DFT results

We ran r²SCAN+D3(BJ) on Po6Bi4As2Se3 [No. 12] and found that its volume is 32.8 Å^3/atom.

When GaAgSe2 [No. 115] is calculated with N12, the volume is 24.6 Å^3/atom. Experiment gives GaAgSe2 (I-42d) a volume of 24.42 Å³/atom (diffraction).

We ran PET-OMat-S (machine-learned potential) on ZrAuInTe3 [No. 63] and found that its volume is 28.8 Å^3/atom.

We ran DFT (LDA) on CdHg4Se2Te3 [R3m] and found that its volume is 31.4 Å^3/atom.

We ran DFT-PBEsol on Mg4Ca3BaP4H4 [No. 107] and found that its volume is 18.0 Å^3/atom.

We ran DFT-PBEsol on Ru2FeCrTa2 [No. 12] and found that its volume is 14.1 Å^3/atom.

When AlGa4InAs5N [No. 143] is calculated with PET-MAD-S 1.6 (machine-learned potential), the volume is 21.2 Å^3/atom.

We ran DFT-PBEsol on Bi4In2Ba3 [No. 12] and found that its volume is 37.2 Å^3/atom.

We ran DFT-HSE06 on AlCuSrN [No. 129] and found that its volume is 17.4 Å^3/atom.

We ran DFT-PBEsol on ordered Sn0.6Si0.1Ge0.3 [No. 160] and found that its volume is 29.5 Å^3/atom.

We ran DFT-PBEsol on Zn2HgMgS4 [No. 160] and found that its volume is 21.5 Å^3/atom.

When Zn2HgCdMg2Te6 [No. 5] is calculated with PET-OMat-S (machine-learned potential), the volume is 33.5 Å^3/atom.

When Ni4PdCo [No. 156] is calculated with SevenNet-0 (machine-learned potential), the volume is 11.7 Å^3/atom.

We ran DFT-r2SCAN on Au2SrSiSe4 [No. 23] and found that its volume is 26.9 Å^3/atom.

When BaSrBiAt [R3m] is calculated with DFT-HSE06, the volume is 45.8 Å^3/atom.

When CuFe2ScZr2 [No. 107] is calculated with DFT-PBEsol, the volume is 15.6 Å^3/atom.

When Fe3W2P [No. 194] is calculated with SevenNet-0 (machine-learned potential), the volume is 12.1 Å^3/atom.

We ran SevenNet-l3i5+D3(BJ) (machine-learned potential) on ZnMgAlSbO6 [No. 146] and found that its volume is 10.2 Å^3/atom.

We ran DFT-PBEsol on TaCo3 [I4/mmm] and found that its volume is 11.8 Å^3/atom. Experimentally, TaCo3 (Pm-3m) has a volume of 12.36 Å³/atom (diffraction).

We ran DFT-PBEsol on ZnBeS2 [No. 31] and found that its volume is 16.6 Å^3/atom.

When Pd2Y3 [No. 127] is calculated with SevenNet-l3i5 (machine-learned potential), the volume is 24.4 Å^3/atom.

When Ga8Ni3CoBa4 [No. 8] is calculated with DFT-r2SCAN, the volume is 21.9 Å^3/atom.

When In2SnGeGa2Te6 [Amm2] is calculated with DFT-r2SCAN, the volume is 28.8 Å^3/atom.

When Sn3TiS8 [No. 10] is calculated with rev-vdW-DF2, the volume is 22.1 Å^3/atom.

We ran DFT-PBEsol on Sc4P3S [No. 65] and found that its volume is 17.8 Å^3/atom.

When Ni2RhIr [No. 119] is calculated with r²SCAN+rVV10, the volume is 12.1 Å^3/atom.

When AlPt2Y [No. 194] is calculated with MACE-MPA-0 (machine-learned potential), the volume is 19.1 Å^3/atom.

We ran DFT-r2SCAN on Cu2ScMg [No. 194] and found that its volume is 16.5 Å^3/atom.

When AuPdCa2 [No. 225] is calculated with DFT-PBEsol, the volume is 21.8 Å^3/atom.

We ran DFT-PBEsol on Sn4Cu2Pd [No. 166] and found that its volume is 20.1 Å^3/atom.

When Sc2Al2Na4Te5Se3 [No. 8] is calculated with PET-OMat-S (machine-learned potential), the volume is 26.6 Å^3/atom.

We ran DFT-PBEsol on SnCd2SiAs4 [No. 82] and found that its volume is 25.7 Å^3/atom.